In the lab, CaMgSiO4 (Pnma) shows a bulk modulus of 113 GPa (olivine, single crystal, 300 K, isothermal, K' fixed at 4, natural sample with minor Fe, high-pressure X-ray diffraction). When monticellite (calcium magnesium orthosilicate) is calculated with revTPSS, the bulk elastic modulus is 104 GPa.
Experiment gives MnSiO3 (P21/c) a bulk modulus of 102 GPa (clinopyroxene P21/c). When manganese metasilicate (MnSiO₃) [P2₁/c, #14] is calculated with AM05, Reuss's bound, as under hydrostatic pressure, the bulk elastic modulus is 41 GPa.
In experiments on Gd3Ga5O12 (Ia-3d), the bulk modulus is 171 GPa (garnet). We ran vdW-DF3-opt2 on Gd₃Ga₅O₁₂ garnet and found that its bulk elastic modulus is 162 GPa.
As measured, MgCO3 (R-3c) has a bulk modulus of 103 GPa (magnesite). When magnesite (magnesium carbonate) [R3̄c, #167] is calculated with PBE0, Reuss's bound, as under hydrostatic pressure, the bulk elastic modulus is 109 GPa.
As measured, FeCO3 (R-3c) has a bulk modulus of 117 GPa (calcite structure, powder, 300 K, high-pressure XRD). We ran LAK, under hydrostatic pressure on siderite (FeCO3) [R-3c] and found that its bulk elastic modulus is 116 GPa.
When BeAl2O4 (Pnma) is measured, the bulk modulus is 242 GPa (olivine, single crystal, 300 K, isothermal, K' fixed at 4, natural sample, high-pressure X-ray diffraction). We ran optB88-vdW on olivine-type beryllium aluminum oxide and found that its bulk elastic modulus is 221 GPa.
Experiment gives Hf (P63/mmc) a bulk modulus of 109 GPa (300 K). When hcp Hf [P63/mmc] is calculated with PBE+D3, the bulk elastic modulus is 112 GPa.
In the lab, BaClF (P4/nmm) shows a bulk modulus of 44 GPa (single crystal, 298 K, ultrasonic pulse echo and Brillouin scattering). When zhangpeishanite (barium chloride fluoride) is calculated with r2SCAN, Reuss's bound at 300 K, the bulk elastic modulus is 43 GPa.
In the lab, Eu3Fe5O12 (Ia-3d) shows a bulk modulus of 155 GPa (garnet, single crystal, 298 K, from single-crystal stiffnesses). When Eu3Fe5O12 [Ia-3d] is calculated with HSE06, the bulk elastic modulus is 159 GPa.
Experiment gives Bi2S3 (Pnma) a bulk modulus of 36.6 GPa. We ran r2SCAN on stibnite-type bismuth(III) sulfide and found that its bulk elastic modulus is 28 GPa.
In the lab, Ir (Fm-3m) shows a bulk modulus of 362 GPa. We ran PET-OMAD, Reuss's bound at 300 K, on a structure that the potential relaxed and DFT didn't on fcc iridium [Fm3̄m, #225] and found that its bulk elastic modulus is 354 GPa.
In the lab, CsBr (Pm-3m) shows a bulk modulus of 16 GPa (cubic, 293 K, polycrystal average from single-crystal data). We ran vdW-DF2 on CsCl-type CsBr [Pm-3m] and found that its bulk elastic modulus is 15 GPa.